{"compound": "NbWMn2", "space_group": "Fm-3m", "method": "DFT-PBEsol", "calculated bandgap energy [eV]": 0.00}
{"compound": "phenanthrene (C14H10)", "lab value": "volume = 10.09 Å³/atom (diffraction)", "method": "rVV10", "average volume per atom [Å3/atom]": 9.4}
{"compound": "Zn4HgSeTe4", "space_group": "P1", "method": "r²SCAN0", "calculated bandgap energy [eV]": 2.47}
{"compound": "Mg2CdGeO4", "space_group": "Cm", "method": "DFT-PBEsol", "average volume per atom [Å3/atom]": 12.6}
{"compound": "YGeTaO6", "space_group": "P312", "method": "DFT-r2SCAN", "E − E(P-31c ordering) [meV atom⁻¹]": 2.263}
{"compound": "Ca3Ga2O6", "space_group": "I4/mmm", "system": "-2% uniaxial strain along [100]", "method": "DFT-r2SCAN", "median optical transition energy [eV]": 9.116, "elastic strain energy [meV atom⁻¹]": 0.621, "uniaxial stress σ (positive in tension) [GPa]": -0.760}
{"compound": "FeCo3Ni4", "space_group": "Immm", "system": "+1.6% biaxial strain in the (100) plane", "method": "EAM (force field)", "elastic strain energy [meV atom⁻¹]": 2.591, "half-trace of the in-plane stress tensor (compression negative) [GPa]": 2.139}
{"compound": "InTaF6", "space_group": "R-3", "method": "DFT-PBEsol", "C11 [GPa]": 1.45, "C12 [GPa]": -0.82, "C13 [GPa]": 1.32, "C33 [GPa]": 4.91, "C44 [GPa]": 2.08}